When tetragonal Cd1 Hf1 in P4/nmm, No. 129 is calculated with DFT (PBEsol), the a-axis length is 3.024 Å, the c is 9.041 Å, the density is 11.68 g/cm^3, the average distance from each atom to its closest neighbor is 3.024 Å and the minimum interatomic distance is 3.024 Å.
When t-Te is calculated with PBE+D3(BJ) (remark: doubtful: the k-mesh, or the interpolation on it, may be too coarse), the a-axis length is 4.374 Å and the c is 5.935 Å. Experimentally, it has a = 4.457, c = 5.927 Å (A8 (Se type), hexagonal, 298 K).
We ran DFT (PBE) on a 2D slab of Bi2 Sb2 Se3 Te3 and found that its a-axis length is 4.245 Å, its b-axis lattice constant is 7.324 Å and its out-of-plane distance between the outermost atoms is 7.666 Å.
We ran DFT (PBEsol) on C substituting for N (next to 4 Al and 2 Sc) in Sc3Al2N5 in Immm (10% C) and found that its a-axis length is 3.056 Å, its b-axis lattice constant is 4.405 Å, its c is 15.19 Å, its mean dopant–neighbour distance over the 6 closest atoms is 2.150 Å and its ΔV_atom/V_atom is 1.334 %.
When orthorhombic Cs1 La1 Te3 Zn1 in Cmcm, No. 63 is calculated with DFT (PBE), the a-axis length is 4.601 Å, the b-axis lattice constant is 17.26 Å and the c is 12.25 Å. In the lab, it shows a = 4.536, b = 16.62, c = 12.085 Å (153 K, diffraction, on the paper's own axes).
When vanadium at the Ti position in tetragonal Ni1 Si1 Ti1 in P4/nmm, No. 129 (25% V doping) is calculated with DFT (PBE), the a-axis length is 3.578 Å, the c is 6.193 Å, the mean dopant–neighbour distance over the 9 closest atoms is 2.675 Å and the ΔV_atom/V_atom is -1.985 %.
When orthorhombic ordered AlP0.5As0.5 in Pmn2_1, No. 31 is calculated with DFT (PBEsol), the a-axis length is 3.940 Å, the b-axis lattice constant is 7.881 Å and the c is 5.566 Å.
We ran r2SCAN meta-GGA on rock-salt SnSe in Fm-3m and found that its a-axis length is 6.016 Å, its density is 6.031 g/cm^3, its average distance from each atom to its closest neighbor is 3.008 Å and its minimum interatomic distance is 3.008 Å. When SnSe (Fm-3m) is measured, a = 6.02 Å (cF8). When SnSe (Pnma) is measured, the density is 6.17 g/cm³ (273 K).